DFT-LDA run on Si₃Ge₅ [P4̄3m] finished: bulk modulus K = 83 GPa
DFT (PBEsol) run on ScCdInO₄ [R3m], at 2.5 GPa finished: volume per atom = 13.5 Å^3/atom
SevenNet-l3i5 (machine-learned potential) run on beta-Y₂Si₂O₇ [C2/m], +2.25% shear strain between [010] and [100] finished: E_strained − E_unstrained = 1.038 meV per atom, shear stress τ = 1.102 GPa
PW91 run on rock-salt NbN finished: average DOS within approximately ±0.2 eV of the Fermi level = 0.465 states/eV per atom, avg. Fermi velocity vF = 8.349 10⁵ m/s
DFT-LDA run on MnFePtNi [Pmmm] finished: net magnetic moment μ = 1.69 μB per atom
DFT (PBEsol) run on Ga₃AlN₄ [P3m1], +2% biaxial strain in the (0001) plane finished: E_strained − E_unstrained = 11.58 meV per atom, mean in-plane stress (negative in compression) = 8.057 GPa
DFT (r2SCAN) run on V₂MnCo [P4/mmm] (remark: doubtful: it includes the strain energy of another functional's geometry) finished: ΔHf = -0.14 eV per atom
rigid-ion Morse (force field) run on SrFe₂TiO₆ [R32] finished: frequency of the lowest Γ-point optical mode (negative values denote imaginary frequencies) = -217.6 1/cm
DFT (PBEsol) run on hexagonal C40 TiSi₂ finished: bulk modulus K = 154 GPa; vs expt.: TiSi2 (Fddd): bulk modulus = 148.9 GPa (single crystal, Hill average of Nakamura's measured elastic constants)
DFT (PBEsol) run on ZrTiWSi6 [P2] finished: average DOS within approximately ±0.2 eV of the Fermi level = 0.253 states/eV per atom
SevenNet-l3i5+D3(BJ) (machine-learned potential) run on CaZrO3 [P3m1], +2% biaxial strain in the (0001) plane, other dimensions held finished: frequency of the lowest Γ-point optical mode (negative values denote imaginary frequencies) = 153.2 1/cm
DFT (r2SCAN) run on Rb₃PdCoO₄ [Cmcm] finished: largest local magnetic moment (spin contribution) = 1.760 Bohr magnetons